Simulation summary

Q: What does PBEsol give for orthorhombic Al4SbAs3 in #25?
A: The mean atomic volume is 24.4 Å³/atom.

Task: estimate the PBEsol+D3 result for Al2AsSb in P3m1.
Answer: mean atomic volume 26.0 Å³/atom

Task: estimate the LDA result for hexagonal Zr2Nb3N5 in #187.
Answer: mean atomic volume 11.0 Å³/atom

Q: What does rVV10 give for monoclinic MoWS3Se in #6?
A: The mean atomic volume is 19.2 Å³/atom.

Task: estimate the PET-OMat-S (machine-learned potential) result for tetragonal WTeO6 in #87.
Answer: mean atomic volume 13.6 Å³/atom

Task: estimate the PBE result for monoclinic HfTiNbRuN4 in #10.
Answer: mean atomic volume 10.7 Å³/atom

Task: estimate the rev-vdW-DF2 result for trigonal AlBNAs in #156.
Answer: mean atomic volume 14.0 Å³/atom

Task: estimate the PBE result for zinc-blende aluminum phosphide in #216 (uniaxially strained by +2.4% along [110]).
Answer: mean atomic volume 21.1 Å³/atom

Task: estimate the rev-vdW-DF2 result for hexagonal TaWS4 in #187.
Answer: mean atomic volume 18.5 Å³/atom

Task: estimate the PBE result for cubic MgMnO3 in #221.
Answer: mean atomic volume 10.2 Å³/atom

Q: What does MACE-MPA-0 (machine-learned potential) give for orthorhombic CSi7 in #38 (-1.2% (100) biaxial strain)?
A: The mean atomic volume is 17.4 Å³/atom.

Task: estimate the rev-vdW-DF2 result for trigonal GeInSb3Te7 in #156.
Answer: mean atomic volume 31.3 Å³/atom

Task: estimate the PBEsol result for perovskite-type YRh3B in Pm-3m (+1.5% biaxial strain in the (110) plane).
Answer: mean atomic volume 14.5 Å³/atom
When unstrained YRh3B (Pm-3m) is measured, the volume is 14.44 Å³/atom (diffraction).

Task: estimate the r2SCAN result for alpha-sodium hydroxide in #63 (+3% (001) biaxial strain).
Answer: mean atomic volume 10.9 Å³/atom
As measured, unstrained NaOH (P21/m) has a volume of 10.98 Å³/atom (diffraction).

Q: What does rev-vdW-DF2 give for SrGa2 in P6/mmm?
A: The mean atomic volume is 25.5 Å³/atom.

Task: estimate the r²SCAN+D3(BJ) result for trigonal WHfS3Te in #156 (under 0.5 GPa).
Answer: mean atomic volume 21.5 Å³/atom

Task: estimate the PET-MAD-S 1.6 (machine-learned potential) result for rhombohedral WTi2V2C5 in #160 (+0.8% (0001) biaxial strain).
Answer: mean atomic volume 9.8 Å³/atom

Q: What does EAM (force field) give for monoclinic W3Ti2 in #12?
A: The mean atomic volume is 16.7 Å³/atom.

Q: What does PBE give for NbWCr2N2 in P4/nmm (P4/nmm order with 0% unlike pairs)?
A: The mean atomic volume is 11.0 Å³/atom.

Task: estimate the PET-OMat-S (machine-learned potential) result for galena (PbS) in Fm-3m.
Answer: mean atomic volume 27.0 Å³/atom
Experiment gives PbS (Fm-3m) a volume of 25.91 Å³/atom (150 K, diffraction).

Q: What does PBE give for NaCl-type indium phosphide?
A: The mean atomic volume is 21.2 Å³/atom.
Experimentally, InP (F-43m) has a volume of 25.41 Å³/atom (diffraction).

Q: What does PBE give for monoclinic CoNi3Ge2Si2 in #6?
A: The mean atomic volume is 12.9 Å³/atom.

Q: What does SevenNet-l3i5 (machine-learned potential) give for monoclinic BiAl3O6 in #6?
A: The mean atomic volume is 14.7 Å³/atom.

Task: estimate the r2SCAN result for hexagonal HfZr in #187.
Answer: mean atomic volume 22.9 Å³/atom